Calculated properties

formula & symmetry & case & method & result & measured \\
\hline
ordered Mg$_{0.5}$Zn$_{0.5}$O & P3m1 & 2 + 2 superlattice & HSE06 & theoretical band gap 3.34 eV & Mg0.5Zn0.5O (alloy, P63mc): band gap = 4.5 eV (film) \\
InSr$_{4}$Zn & P4/mmm & -1.2% uniaxial strain along [001] & r²SCAN & mean transverse strain 0.316 % & - \\
CrRbSe$_{2}$ & R3m & - & PET-OMat-S (machine-learned potential) & volume 27.3 Å³/atom & - \\
AuNPdSr$_{2}$ & P4/mmm & - & LDA & theoretical band gap 0.00 eV & - \\
Ga$_{2}$Pt$_{2}$ScSr & P$\bar{3}$m1 & - & PET-MAD-S 1.6 (machine-learned potential) & shear modulus (Hill average) 32.17 GPa; Young's modulus (Hill average) 85.25 GPa; elastic constant C11 162.1 GPa; elastic constant C12 88.03 GPa; elastic constant C13 47.07 GPa; elastic constant C33 91.69 GPa & - \\
BaCu$_{2}$GeS$_{4}$ & P3$_{1}$21 & at 2 GPa & LDA & theoretical band gap 1.04 eV & BaCu2GeS4 (P3121) at ambient pressure: band gap = 2.47 eV (powder) \\
AgBS$_{2}$ & P2$_{1}$ & - & SCAN0 & theoretical band gap 2.97 eV & - \\
NiAs-type NbS & P63/mmc & - & HSE06 & volume 15.2 Å³/atom & volume = 15.42 Å³/atom (diffraction) \\